Calculated properties

Li$_{5}$Ir$_{4}$F (space group #10) / r²SCAN+rVV10 / volume per atom 12 Å³/atom
Sc$_{2}$MgIr$_{2}$Sb$_{2}$ (space group #166) / r²SCAN, with independent particles / film k at 365 nm 1.90 / film n at 365 nm 3.06
Cs$_{2}$Se$_{2}$S (space group #31) / r²SCAN / bulk modulus K 13 GPa
Mg$_{5}$Sn$_{3}$(CN$_{2}$)$_{2}$N$_{6}$ (space group #166) / r²SCAN / net magnetic moment μ 0.0 μ_B/atom
ordered Hg$_{0.25}$Cd$_{0.75}$Sb$_{0.75}$As$_{0.5}$P$_{0.75}$ (space group #1) / HSE / theoretical band gap E$_{g}$ 0.5 eV
Nd4PdGa6Al6 (space group Im-3m) / r²SCAN / ΔH$_{f}$ -0.6 eV/atom
In2SiSe (space group I-42d), start: r²SCAN, carriers: electrons / G0W0 from r²SCAN, with spin-orbit coupling where it matters, averaged at 300 K, over all directions / average electron effective mass m$_{e}$* from G0W0 0.07 mₑ
BAs (boron arsenide) (space group #186) / HSE / theoretical band gap E$_{g}$ 1.9 eV; vs experiment: BAs (cubic, F-43m): band gap = 1.81 eV
TiTaN2 (space group P63/mmc), (10-11) surface / r²SCAN / surface formation energy 2.2 J m⁻²
LuB12 (space group Fm-3m), (110) surface / r²SCAN / surface formation energy 2.7 J m⁻²
Ta2TeO8 (space group P21/c), temperature: 300 / HSE / largest eigenvalue of the κ$_{l}$ tensor at 300 K (HSE06 + BTE) 16.76 W/mK / Tr(κ$_{L}$)/3 of the isotope-pure crystal at 300 K from the phonon Boltzmann equation with HSE06 12.84 W/mK / fractional four-phonon scattering rate Γ$_{4}$/Γ$_{tot}$ of heat-carrying phonons at 300 K from the HSE06 Boltzmann transport equation (BTE) 4.2 % / Λ$_{50}$ at 300 K (phonon BTE, HSE06) 50.9 nm / HSE06 lattice thermal conductivity in the a direction at 300 K from the phonon BTE 8.29 W/mK / BTE-calculated LTC along the b axis at 300 K using HSE06 13.33 W/mK
CsV$_{2}$O$_{5}$ (space group #14) / r²SCAN+U / volume per atom 17 Å³/atom; vs experiment: volume = 16.89 Å³/atom (diffraction)
Ni$_{3}$PdZn$_{4}$ (space group #139) / r²SCAN / ΔH$_{f}$ -0.3 eV/atom
Na2GeS3 (space group P21/c) / G0W0 with spin-orbit coupling / theoretical band gap E$_{g}$ 4.5 eV
monoclinic yttrium niobate / HSE / theoretical band gap E$_{g}$ 5.3 eV; vs experiment: band gap = 4.56 eV (monoclinic fergusonite, powder, 300 K, diffuse reflectance)
Ta2Nb4GaAl3 (space group P21) / r²SCAN+rVV10 / D$_{calc}$ 8.82 g/cm³ / decomposition energy (negative if stable) 60 meV per atom / energy of cohesion 6.09 eV/atom / D(E$_{F}$) 0.50 per eV per atom
tetragonal yttrium oxyfluoride (space group #129), temperature: 300 / r²SCAN / lattice thermal conductivity κ$_{L}$ in the c direction at 300 K from the phonon BTE with the r2SCAN functional 3.58 W/mK
Cd8SbAsP2I4 (space group P1), temperature: 300 / r²SCAN+rVV10 / lattice thermal conductivity κ$_{L}$ in the c direction at 300 K from the phonon BTE with the r2SCAN functional 0.44 W/mK
K3NaMg2Si2O8 (space group Pca21) / r²SCAN+rVV10 / Debye-averaged speed of sound 3.97 km/s / max. P-wave velocity V$_{P}$ over all directions 6.88 km/s / minimum sound velocity over all directions 2.89 km/s / polycrystalline acoustic impedance 18.0 MRayl / Cahill's glass limit of the phonon thermal conductivity at 300 K 1.11 W/mK
Si$_{16}$C$_{15}$N (space group #217) / r²SCAN / volume per atom 10 Å³/atom
Cu$_{3}$TeS$_{2}$ (space group #44) / r²SCAN / net magnetic moment μ 0.0 μ_B/atom
LuHfPt2SnBi (space group P-4m2) / Meep, on r²SCAN with the gap of HSE06 / polarization extinction ratio (PER) of the wire grid at 365 nm 42.2 dB / transmittance of the wire-grid polariser at a wavelength of 365 nm 62 %
SrV$_{10}$O$_{15}$ (space group #64) / r²SCAN+U / D$_{calc}$ 5.00 g/cm³ / decomposition energy (negative if stable) -17 meV per atom
LiAlW$_{2}$Si$_{3}$N$_{8}$ (space group #11) / r²SCAN / volume per atom 10 Å³/atom
Pr$_{2}$ZnNiO$_{6}$ (space group #14) / r²SCAN / shear modulus μ 69 GPa / Young's modulus of elasticity 182 GPa
GaSn$_{2}$Br$_{5}$ (space group #140), (103) slab / r²SCAN+rVV10 / surface formation energy 0.2 J m⁻²
CsErO$_{2}$ (space group #61) / HSE (remark: 4f levels left out) / theoretical band gap E$_{g}$ 4.8 eV
Cs$_{2}$CdGeTe$_{4}$ (space group #15), temperature: 300 / Boltzmann equation in r²SCAN+rVV10 / mean relative spectral width of the phonon modes at 300 K from Boltzmann transport theory at the r²SCAN level 12.81 %
Al$_{2}$GeTe (space group #122) / G0W0 with the Wannier-Mott model (from r²SCAN) (remark: with the binding by the Wannier-Mott model) / theoretical E$_{g}$^opt (G0W0+BSE) 1.82 eV / lowest G₀W₀-BSE excitation energy at Q = 0 1.82 eV
Cu$_{2}$SiO$_{3}$ (space group #59) / r²SCAN+U+rVV10 / bulk modulus K 132 GPa
Lu2HfSe5 (space group C2/m), temperature: 300 / Boltzmann equation in PET-MAD, on a structure that the potential relaxed and DFT didn't / relative weight of the Wigner coherence term in κ$_{lat}$ at 300 K (BTE with an ML interatomic potential) 3.00 % / Γ$_{4ph}$/Γ$_{total}$ of heat-carrying modes (300 K, BTE, ML potential) 9.0 % / phonon MFP at 50% of cumulative κ$_{L}$ at 300 K from the Boltzmann transport equation with an MLIP 59.8 nm / BTE-calculated a-axis lattice thermal conductivity κ$_{L}$ at T = 300 K using a machine learning potential (MLP) 1.53 W/mK / lattice thermal conductivity along the b axis at 300 K from the Boltzmann transport equation with a machine-learning potential 4.77 W/mK / lattice thermal conductivity along [001] at 300 K obtained by solving the BTE with MLIP force constants 3.06 W/mK
C49 hafnium disilicide (space group #63) / r²SCAN+D4 / bulk modulus K 139 GPa